compound & space group & case & functional & result & lab value \\
\hline
OSn & - & 2D sheet, +2% in-plane uniaxial strain perpendicular to the shortest lattice vector & GGA-PBEsol & ionization potential 5.45 eV & - \\
AlN$_2$W & P3m1 & - & r²SCAN & cell volume per atom 11.1 A^3/atom & - \\
Bi$_2$CaO$_9$V$_2$ & Aea2 & - & PBE+U & cell volume per atom 12.9 A^3/atom & - \\
zinc blende CHf & - & [111] axis strained uniaxially by +2.4% & GGA-PBEsol & a-axis length 5.008 Å; ρ 10.08 g cm⁻³; average distance from each atom to its closest neighbor 2.164 Å; shortest Hf–X distance (X in the first shell) 2.164 Å; distance from Hf to its farthest first-shell neighbor 2.184 Å; mean transverse normal strain -0.812 % & unstrained CHf (cubic, Fm-3m): density 12.76 g/cm³ (theoretical (fully dense)) \\
CaFe4Sb12 & Im-3 & - & PET-OMat-S (machine-learned potential) & cell volume per atom 22.8 A^3/atom & - \\
rutile-type IrO$_2$ & - & [110] axis strained uniaxially by -3% & GGA-PBEsol & cell volume per atom 10.3 A^3/atom & unstrained IrO2 (P42/mnm): volume 10.68 Å³/atom (diffraction) \\
ordered ZrW$_{0.5}$Mo$_{1.5}$N$_3$ & P3m1 & +1% (11$\bar{2}$0) biaxial strain & GGA-PBEsol & cell volume per atom 10.6 A^3/atom & - \\
Ba$_3$O$_9$Sn$_2$Zr & Cmmm & -2.25% (001) biaxial strain & PBE0@PBE & calculated band-gap energy 4.65 eV & - \\
Mo$_3$Ta & R$\bar{3}$m & - & r²SCAN & a-axis length 8.982 Å; lattice parameter c 2.781 Å; ρ 12.02 g cm⁻³; average distance from each atom to its closest neighbor 2.754 Å & - \\
In2GaAs2Sb & Cm & -0.8% biaxial strain in the (100) plane & PET-OMat-S (machine-learned potential) & cell volume per atom 29.4 A^3/atom & - \\
Hf$_2$V & P$\bar{3}$m1 & - & PET-OMat-S (machine-learned potential) & formation energy from the elements 0.18 eV/atom & - \\
GeO$_4$Zr & Cmmm & - & GW (G0W0 from PBE) & calculated band-gap energy 2.83 eV & - \\
GeSi2O6 & C2 & +1% uniaxial strain along [100] & PET-OMat-S (machine-learned potential) & ΔE vs. the undeformed cell 0.292 meV atom⁻¹; stress along the uniaxial loading direction (positive for tension) 0.686 GPa & - \\
Fe$_2$O$_8$P$_2$Sr & R$\bar{3}$ & - & PBE+U & formation energy from the elements -2.50 eV/atom & - \\
1T-PdTe$_2$ & - & - & vdW-DF-cx & near-Fermi-level density of states (DOS, window half-width ≈ 0.2 eV) 0.506 states/eV per atom & - \\
O$_6$PbSrTi$_2$ & Fm$\bar{3}$m & - & MACE-MPA-0 (machine-learned potential) & cell volume per atom 12.4 A^3/atom & - \\